{"formula": "Ir2B", "sg": "Pnnm", "xc": "PET-OMAD-S (machine-learned potential)", "mean atomic volume [Å^3/atom]": 12.2}
{"formula": "AlBN2", "sg": "P3m1", "case": "at a pressure of 5 GPa", "xc": "PBEsol", "mean atomic volume [Å^3/atom]": 8.1}
{"formula": "CdS", "sg": "P6_3mc", "case": "at a pressure of 10 GPa", "experimental value": "CdS (F-43m) at ambient pressure: volume 24.81 Å³/atom (diffraction)", "xc": "Stillinger-Weber (force field)", "mean atomic volume [Å^3/atom]": 21.7}
{"formula": "Cd2Zn3STe4", "sg": "R3m", "xc": "PET-MAD-S 1.6 (machine-learned potential)", "mean atomic volume [Å^3/atom]": 29.2}
{"formula": "BeCu2GeS4", "sg": "I-42m", "xc": "B1WC", "mean atomic volume [Å^3/atom]": 16.8}
{"formula": "SrZn2O3", "sg": "Immm", "case": "-3% biaxial strain in the (001) plane", "xc": "rigid-ion Morse (force field)", "mean atomic volume [Å^3/atom]": 11.6}
{"formula": "Ge3SiC4", "sg": "Pm", "xc": "LDA", "mean atomic volume [Å^3/atom]": 11.8}
{"formula": "CaPAs", "sg": "P2_1/m", "xc": "r2SCAN", "mean atomic volume [Å^3/atom]": 21.9}
{"formula": "Co4Si", "sg": "I4/m", "xc": "PBEsol", "mean atomic volume [Å^3/atom]": 10.3}
{"formula": "Ti6CN5", "sg": "R32", "xc": "PET-OMat-S (machine-learned potential)", "mean atomic volume [Å^3/atom]": 10.0}
{"formula": "Cd2Mg5O7", "sg": "R3m", "xc": "r2SCAN", "mean atomic volume [Å^3/atom]": 13.1}
{"formula": "KAlO3", "sg": "P4mm", "xc": "PBEsol", "mean atomic volume [Å^3/atom]": 13.8}
{"formula": "CdAl4O7", "sg": "C2/c", "xc": "PBEsol", "mean atomic volume [Å^3/atom]": 12.2}
{"formula": "AuGaTe2", "sg": "I-42d", "case": "uniaxial strain ε = +2.4% along [110]", "xc": "MACE-MPA-0 (machine-learned potential)", "mean atomic volume [Å^3/atom]": 31.4}
{"formula": "Pt5AlSi", "sg": "P4/mmm", "xc": "r2SCAN", "mean atomic volume [Å^3/atom]": 15.1}
{"formula": "GeSi4C4Sn", "sg": "I-4", "case": "+1.5% uniaxial strain along [001]", "xc": "r2SCAN", "mean atomic volume [Å^3/atom]": 13.2}
{"formula": "Cu3Au-type Ni3In", "case": "uniaxial strain ε = +2% along [110]", "xc": "MACE-MPA-0 (machine-learned potential)", "mean atomic volume [Å^3/atom]": 13.2}
{"formula": "Ca2SbI", "sg": "R-3m", "xc": "SCAN+rVV10", "mean atomic volume [Å^3/atom]": 34.4}
{"formula": "Hg4MgS4Te", "sg": "Imm2", "xc": "HSE06", "mean atomic volume [Å^3/atom]": 26.9}
{"formula": "K2CaMg2Te4", "sg": "C2/m", "xc": "PBEsol", "mean atomic volume [Å^3/atom]": 33.6}
{"formula": "Sn2S3Te", "sg": "P-3m1", "case": "(0001) biaxial strain, ε = +1%", "xc": "rev-vdW-DF2", "mean atomic volume [Å^3/atom]": 26.1}
{"formula": "Co2NiCu3Zn3Al3", "sg": "Cmm2", "xc": "PBEsol", "mean atomic volume [Å^3/atom]": 12.0}
{"formula": "SnPbCd2SeTe3", "sg": "Pm", "xc": "r2SCAN", "mean atomic volume [Å^3/atom]": 34.4}
{"formula": "TiCoPdGa", "sg": "I-4m2", "case": "at 4 GPa", "xc": "PET-OMat-S (machine-learned potential)", "mean atomic volume [Å^3/atom]": 13.5}
{"formula": "K3BAsP", "sg": "Cc", "xc": "WC", "mean atomic volume [Å^3/atom]": 29.1}
{"formula": "Lu2RuP", "sg": "Amm2", "xc": "HSEsol", "mean atomic volume [Å^3/atom]": 19.1}
{"formula": "Rb2TiCl4Br2", "sg": "I4/mmm", "case": "+0.8% biaxial strain in the (001) plane", "xc": "r2SCAN", "mean atomic volume [Å^3/atom]": 29.8}
{"formula": "Be2CdZn2S5", "sg": "R3m", "case": "at a pressure of 12 GPa", "xc": "r2SCAN", "mean atomic volume [Å^3/atom]": 16.4}
{"formula": "Cu2Al2SeSTe2", "sg": "C2", "xc": "r2SCAN+D3(BJ)-ATM", "mean atomic volume [Å^3/atom]": 23.2}
{"formula": "Zr2TiIr2In3", "sg": "Amm2", "xc": "r2SCAN", "mean atomic volume [Å^3/atom]": 19.3}
{"formula": "WTiC", "sg": "P-3m1", "xc": "PET-MAD-S 1.6 (machine-learned potential)", "mean atomic volume [Å^3/atom]": 12.6}
{"formula": "Ta2Nb2C3", "sg": "R3m", "xc": "PET-MAD-S 1.6 (machine-learned potential)", "mean atomic volume [Å^3/atom]": 12.4}